the study of adsorption in HSE06+D4 (starting from r2SCAN's structures) run on Ni4RhGaAl4 (R3m), (11-20) surface finished: H* adsorption energy ΔE_ads (hybrid DFT, HSE06+D4) = -0.50 eV
r2SCAN+rVV10 run on Au3 Ge1 Pt2 Te12 (No. 10) finished: calculated band gap = 0.0 eV
DFT-HSE06 run on Y3Au3Sb4 (I-43d) finished: calculated smallest direct band-gap energy E_g,dir = 1.11 eV
DFT-r2SCAN run on Al6 Ge1 Mg1 P8 (No. 6), (021) slab finished: γ_surf = 0.9 J/m^2
DFT-r2SCAN run on MoIr3 (P63/mmc) finished: formation energy per atom = -0.4 eV atom⁻¹
r2SCAN+rVV10 run on ordered ErSb₀.₂₅As₀.₇₅ (No. 221), Hᵢ (remark: in a cell of 8 atoms) finished: binding energy E_b of one inserted H atom = -1.07 eV, ΔV_rel(H_i) = 1.5 Å3
DFT-r2SCAN run on TiTa₂S₆ (titanium tantalum sulfide) (No. 193), (0001) slab finished: γ_surf = 0.0 J/m^2
DFT-r2SCAN run on Yb₂Mo₃O₁₂ (ytterbium molybdenum oxide) (No. 113) finished: elastic shear modulus = 36 GPa, Young's modulus of elasticity = 92 GPa
DFT-r2SCAN run on Sc3Bi2Se (Fddd) finished: calculated density = 7.05 g cm⁻³, energy relative to competing phases = 47 meV per atom, E_coh = 4.33 eV atom⁻¹, electronic density of states at the Fermi level N(E_F) = 0.44 per eV per atom
r2SCAN+rVV10 run on HgPdO2 (C2/m) finished: elastic shear modulus = 23 GPa, Young's modulus of elasticity = 64 GPa
DFT-r2SCAN run on O8 P2 Rb1 Ta1 (No. 147) finished: weighted surface energy γ̄ (Wulff shape) = 0.39 J/m^2, proportion of the equilibrium particle surface occupied by the dominant facet type = 52 %, flatness of the Wulff construction = 2.21, elongation ratio of the Wulff shape = 1, ECS sphericity = 0.76, 5 nm particle formation energy = -2.615 eV atom⁻¹
r2SCAN+U run on Lu3HfV4O12 (P21/m) finished: bulk modulus = 197 GPa
r2SCAN+rVV10 run on cubic Laves phase LaOs₂ finished: cell volume per atom = 19 Å^3/atom; vs experiment: volume = 19.29 Å³/atom (diffraction)
r2SCAN+rVV10 run on Ba₂BeSb₂ (barium beryllium antimonide) (No. 72), (100) slab finished: γ_surf = 0.4 J/m^2
r2SCAN, against HSE06's band edges run on Cu1 Na1 S4 Si1 Zn1 (No. 82), Ni_Cu finished: donor ionization energy = 2.26 eV, acceptor level position above E_v = 2.67 eV, deepest defect level measured from the nearest band edge = 0.85 eV, acceptor-related emission peak energy = 2.00 eV, classical capture barrier = 3.83 eV
rev-vdW-DF2 run on Hf3BiSe (P4/nmm) finished: calculated density = 11.94 g cm⁻³, energy relative to competing phases = 89 meV per atom, electronic density of states at the Fermi level N(E_F) = 1.04 per eV per atom
DFT-r2SCAN run on Hf-Ni-Cu compound HfNiCu₂ (No. 59) finished: calculated band gap = 0.0 eV
DFT-HSE06 run on K2Au2TiTe4 (P42/mcm) finished: calculated smallest direct band-gap energy E_g,dir = 1.47 eV
r2SCAN+rVV10 run on Y₂CdSe₄ (yttrium cadmium selenide) (No. 74) finished: elastic shear modulus = 28 GPa, Young's modulus of elasticity = 71 GPa
r2SCAN+rVV10 run on K3 Sc3 Se4 Te2 (No. 164) finished: formation energy per atom = -1.7 eV atom⁻¹
DFT-PBEsol run on Y₄GaZrS₄ (yttrium gallium zirconium sulfide) (No. 87), (310) slab finished: work function = 3.0 eV
r2SCAN+rVV10 run on Ca2 Cl4 I1 Li1 (No. 2), (001) slab finished: ionisation energy = 7.4 eV
DFT-PBEsol run on Cs4 Hf1 In4 P8 Si1 (No. 23) finished: elastic shear modulus = 15 GPa, Young's modulus of elasticity = 37 GPa
r2SCAN+U+rVV10 run on Mn2 O13 Se4 (No. 147) finished: cell volume per atom = 13 Å^3/atom
DFT-r2SCAN run on Sr2ZnHfO5 (Ima2), (100) surface finished: γ_surf = 0.9 J/m^2
DFT-HSE06 run on Ba4 Ga1 N3 O1 (No. 61) finished: calculated smallest direct band-gap energy E_g,dir = 2.20 eV, calculated band gap in the presence of spin-orbit coupling = 2.16 eV
DFT-r2SCAN run on ScTaC₂ (scandium tantalum carbide) (No. 141), (100) slab (remark: on (100), next to C and Sc) finished: H₂ dissociation barrier starting from the gas-phase molecule at the r2SCAN level = 0.43 eV, H₂ dissociation barrier relative to the adsorbed molecule at the r2SCAN level = 0.55 eV, r2SCAN TS energy for H₂ dissociation relative to the gas-phase molecule and clean surface = 0.43 eV, r2SCAN energy of H₂ fragments coadsorbed on neighboring sites = 0.37 eV
DFT-r2SCAN run on Na₂ScInS₄ (sodium scandium indium sulfide) (No. 166) finished: bulk modulus = 55 GPa
DFT-r2SCAN run on Ag8 Sb7 Te16 W1 (No. 166) finished: formation energy per atom = 0.0 eV atom⁻¹
DFT-r2SCAN run on In2P3N7 (P-421m) finished: calculated density = 5.37 g cm⁻³, energy relative to competing phases = 25 meV per atom, E_coh = 4.45 eV atom⁻¹
r2SCAN+rVV10 run on ordered CdTe₀.₇₅Se₀.₂₅ (No. 25), (122) slab finished: γ_surf = 0.4 J/m^2
DFT-r2SCAN run on Ti₂RuIr₂Si₂ (titanium ruthenium iridium silicide) (No. 122) finished: elastic shear modulus = 114 GPa, Young's modulus of elasticity = 293 GPa